Simulation summary

With BEEF-vdW, we obtain for CaTi2O4-type magnesium chromite (remark: in its own antiferromagnetic order) a magnetic moment of 0.00 μB per atom.
Calculations on the iron manganese silicide Fe2MnSi (space group Fm-3m, no. 225) with PBE+D3 yield a lattice constant a of 5.540 Å. Experimentally, it has a = 5.67 Å (polycrystal, 295 K, X-ray diffraction).